First-principles data

formula, symmetry, case, functional, remark, result, measured
CuSiO₃, "Imm2, No. 44", -, DFT (r2SCAN), -, DOS near EF (about ±0.2 eV) 0.244 states/eV per atom; spin polarization P close to the Fermi level -99.65 %; maximum local spin moment 0.623 μ_B, -
NaCl-type YP, -, -, LAK, -, volume per atom 23.5 A^3/atom, volume = 22.57 Å³/atom (diffraction)
ScGaN₂, "R3̄m, No. 166", -, GW (G0W0@PBE), -, calculated energy gap 2.61 eV, -
CdInTeSe, "P4/mmm, No. 123", +4.5% [110] uniaxial strain, PBE+rVV10L, -, DOS near EF (about ±0.2 eV) 0.233 states/eV per atom; Fermi velocity averaged over the Fermi surface 10.84 10⁵ m/s, -
InAl₂P₃, "P3m1, No. 156", -, DFT (PBE), -, hole effective mass (harmonic mean over directions) 0.299 mₑ, -
cubic PbTiO₃, -, P = 12 GPa, PET-MAD-S 1.6+D3(BJ) (machine-learned potential), -, volume per atom 11.4 A^3/atom, "PbTiO3 (P4mm) at ambient pressure: volume = 12.67 Å³/atom (158 K, diffraction)"
Ca₃Ru₂O₇, "I4/mmm, No. 139", -, DFT (PBEsol), -, mass density 4.976 g/cm³; nearest-neighbor distance averaged over all atoms 2.050 Å; lattice constant a 3.862 Å; c 19.44 Å; mean radius of the first coordination shell around the calcium site 2.652 Å, -
MgCdGa₄O₈, "F4̄3m, No. 216", -, SevenNet-0+D3(BJ) (machine-learned potential), without LO-TO splitting, highest phonon wavenumber at q = 0 (without LO–TO splitting) 741 cm⁻¹, -
Ga₂AlSb₃, "Imm2, No. 44", P = 6 GPa, PBE0@PBE, -, calculated energy gap 1.95 eV, -
TlGaTe₂, "I4/mcm, No. 140", -3% [001] uniaxial strain, MACE-MPA-0 (machine-learned potential), -, volume per atom 32.2 A^3/atom, unstrained TlGaTe2 (I4/mcm): volume = 30.48 Å³/atom (diffraction)
LiAgCO₃, "P1, No. 1", "ordered, space group P1, 67% unlike pairs", PBEsol+D3, doubtful: it relaxed to a cell whose proportions differ from the given one's by over 8%, volume per atom 11.1 A^3/atom, -
Sn₂GeSe₆, -, "atomically thin sheet, under an in-plane biaxial strain of +6%", DFT (PBE), -, hole effective mass (harmonic mean over directions) 0.407 mₑ; strain energy Es 64.69 meV atom⁻¹; average in-plane stress (tensile positive) 3.536 N/m, -